## Pd18Ta2Cd3Li (I4mm, No. 107)
PET-OMAD-S (machine-learned potential) results
heat of formation: -0.40 eV per atom

## BiSn2Ag (P2_1/m, No. 11)
PET-OMat-S (machine-learned potential) results
wavenumber of the lowest-lying optical phonon at the Brillouin zone centre (negative if imaginary): 22.27 cm-1

## TaHf4N4 (I4/m, No. 87)
r2SCAN results
heat of formation: -1.63 eV per atom

## Sc2TiPd (P4/mmm)
MS0 results
DOS near EF (about ±0.2 eV): 1.177 states/eV per atom
⟨vF⟩: 2.572 10⁵ m/s

## Ga2MnBa2O6 (R-3m, No. 166)
PBEsol results
hole eff. mass (directional harmonic avg.): 0.141 m₀
highest spin moment of any atom: 2.822 Bohr magnetons
E_MCA (positive: easy axis, negative: easy plane): 0.005 meV/atom
Ku: 0.051 MJ/m³
mL (most magnetic element): -0.018 Bohr magnetons

## C28H24N2O4S4 (P-1)
HSEsol results
remark: doubtful
electron band mass: 2.09 m₀

## AlAgSiS4 (I-4, No. 82)
PET-OMAD-S (machine-learned potential) results
heat of formation: -0.72 eV per atom

## Pd3In7 (Im-3m)
PBEsol results
heat of formation: -0.41 eV per atom
expt.: formation enthalpy = -430 kJ/mol (at 300 K, by direct drop calorimetry)

## Mg4SSe3 (Amm2, No. 38), under biaxial strain of +3.6% in the (001) plane, other dimensions fixed
DD-r2SCANH results
calculated band gap: 4.16 eV

## PtSnNbS6 (P3m1, No. 156)
rev-vdW-DF2 results
DOS near EF (about ±0.2 eV): 0.274 states/eV per atom

## NiRhCo6 (Pmm2, No. 25)
MACE-MPA-0 (machine-learned potential) results
remark: without LO-TO splitting
highest optical phonon frequency at Γ: 281 cm-1

## GaOBr (Pmmn, No. 59)
rev-vdW-DF2 results
remark: doubtful
hole eff. mass (directional harmonic avg.): 1.244 m₀